Simulation summary

Compound  Space group  Method  Volume per atom [Å³ per atom]  measured
monoclinic TaPd$_2$  C2/m  r2SCAN  15.6  TaPd2 (Immm): volume 15.36 Å³/atom (diffraction)
Mg(NO3)2  Pa-3  PBEsol  12.0  -
cubic TbP  Fm$\bar{3}$m  r2SCAN  23.1  volume 23.00 Å³/atom (diffraction)
Sc4Hf3ZrFe16  Cmm2  r2SCAN  14.6  -
RbK2BiSe3  P213  r2SCAN+rVV10  33.9  -
orthorhombic Zr$_3$Te$_7$  Pmmn  r2SCAN+rVV10  31.6  -
tetragonal ordered ZnGe$_{0.5}$Si$_{0.5}$As$_2$  I$\bar{4}$  r2SCANh  21.9  -
tetragonal ZnZr(PO$_4$)$_2$  I$\bar{4}$m2  PBE0  10.5  -